crystal & space group & case & functional & calculated minimum direct energy gap [eV] & lab value \\
\hline
Ag2GeS3 & Cmc21 & - & PBE0@PBE & 2.502 & smallest direct gap 2.13 eV (powder, UV-vis diffuse reflectance) \\
1T-SnSe2 & P-3m1 & -1.5% uniaxial strain along [1-100] & GW (G₀W₀@PBE) & 1.469 & unstrained SnSe2 (CdI2 type, P-3m1): smallest direct gap 1.97 eV (single crystal, 77 K, allowed direct transitions, optical absorption edge) \\